Calculated properties

V4CN3 in Pmm2; hybrid DFT (HSE06); calculated Eg: 0.00 eV
HfTi2GeO8 in Cmmm; DFT (r2SCAN); calculated Eg: 2.28 eV
PtNiGe2Si2 in R-3m; hybrid DFT (HSE06); calculated Eg: 0.00 eV
AlBN2 in P3m1, pressurized to 5 GPa; hybrid DFT (HSE06); calculated Eg: 5.58 eV
Li2Al in Cmcm; DFT (r2SCAN); calculated Eg: 0.00 eV
Ti2Rh2Co3Ni in Fmmm; hybrid DFT (HSE06); calculated Eg: 0.00 eV
HfTi3Ru2Pt2Sb4 in C2; DFT (r2SCAN); calculated Eg: 1.02 eV
Au2Bi2O2SSe in P4mm, using the Ag2Bi2O2SSe cell parameters; rev-vdW-DF2; calculated Eg: 0.00 eV
trirutile-type magnesium ditantalate; DFT (PBEsol); calculated Eg: 2.93 eV [measured: optical gap = 4.28 eV (at an unstated temperature, from the absorption edge in transmission, on a single crystal)]
Ga3Al3TeSe2S3 in P31m; HSE06+D3(BJ); calculated Eg: 1.80 eV
ZnTe (zinc telluride) in R3m; hybrid DFT (HSE06); calculated Eg: 2.25 eV [measured: ZnTe (F-43m): band gap = 2.26 eV (bulk)]
WRu2Zn in Fm-3m; hybrid DFT (HSE06); calculated Eg: 0.00 eV
AgSeF6 in Fm-3m; DFT (r2SCAN); calculated Eg: 0.00 eV
ZrVB4 in Immm; optB88-vdW; calculated Eg: 0.00 eV
Zr3AuZn2 in P4mm; hybrid DFT (HSE06); calculated Eg: 0.00 eV
Zr6AlGa2N3 in C2/m; hybrid DFT (HSE06); calculated Eg: 0.00 eV